DFT results

PBE+D3 gives D03-ordered AlFe3 a C33 of 232 GPa, a C44 of 156 GPa and a C66 of 156 GPa. Measurements on AlFe3 (Fm-3m) find a C44 of 131 GPa (298 K).

vdW-DF3-opt2 gives NaBH4 in P42/nmc a bulk modulus of 22 GPa. When it is measured, the bulk modulus is 22.2 GPa (tetragonal).

rev-vdW-DF2 predicts that Ni2SiO4 spinel has a C33 of 339 GPa, a C44 of 85.0 GPa and a C66 of 85.0 GPa. When it is measured, the C44 is 106 GPa (spinel, single crystal, 298 K).

G0W0 from PBE predicts that CsErZnTe3 in Cmcm (on the r2SCAN+rVV10 structure) (remark: 4f levels left out) has a theoretical minimum direct energy gap of 2.49 eV. Experiment gives it a band gap of 2.12 eV (approximate value).

DFT-PBEsol predicts that Tb2Ba3P4S16 in Pbcn, no. 60 has a lattice parameter a of 18.920 Å, a cell parameter along the b axis of 10.203 Å and a unit cell dimension c of 12.531 Å. When it is measured, a = 19.113, b = 10.261, c = 12.616 Å (293 K, diffraction, on the paper's own axes).

r2SCAN+D4 gives PtGd in Pnma, no. 62 a lattice parameter a of 7.139 Å, a cell parameter along the b axis of 4.483 Å and a unit cell dimension c of 5.595 Å. In experiments on it, a = 7.164, b = 4.458, c = 5.574 Å (diffraction, on the paper's own axes).

HSEsol gives fluorite TbO2 (4f electrons in the valence) a theoretical energy gap of 2.70 eV. As measured, TbO2 (Fm-3m) has a band gap of 2.0 eV (fluorite, powder, diffuse reflectance).

RPBE predicts that double perovskite NbYbSr2O6 has a ΔEf of -2.76 eV per atom.

an optimally tuned hybrid with spin-orbit coupling gives In6S7 in P2_1/m, no. 11 (on the r2SCAN structure) a theoretical minimum direct energy gap of 1.14 eV. As measured, it has a band gap of 0.64 eV (single crystal, electrical conductivity and Hall coefficient against temperature).

PBE0 gives Mg2GeSe4 in Pnma, no. 62 (on the r2SCAN structure) a theoretical minimum direct energy gap of 3.25 eV. As measured, it has a band gap of 2.02 eV (orthorhombic, single crystal).

DFT-PBEsol gives pyrochlore Ta2Sn2O7 a ΔEf of -2.26 eV per atom.

r2SCAN+rVV10 predicts that A15 AuTi3 has a ΔEf of -0.39 eV per atom.

BEEF-vdW gives Sn3HgCs2S8 in P2_12_12_1, no. 19 a lattice parameter a of 7.933 Å, a cell parameter along the b axis of 13.234 Å and a unit cell dimension c of 18.447 Å. Experiment gives it a = 7.667, b = 12.341, c = 17.901 Å (293 K, diffraction, on the paper's own axes).

BEEF-vdW gives 1T-TiSe2 in P-3m1 a ΔEf of -1.09 eV per atom.

DFT-PBE gives alpha-BiB3O6 in C2, no. 5 (remark: it relaxed far from the starting structure) a clamped-ion dielectric permittivity ε(∞) of 3.34. In experiments on it, the electronic permittivity is 2.9 (monoclinic, single crystal, along b, 300 K, polarized IR reflectivity).

DD-RSH-CAM with spin-orbit coupling predicts that ZnBi2B2O7 in Pba2, no. 32 (on the r2SCAN structure) has a theoretical energy gap of 4.41 eV. Experimentally, ZnBi2B2O7 (phase not stated) has a band gap of 3.03 eV.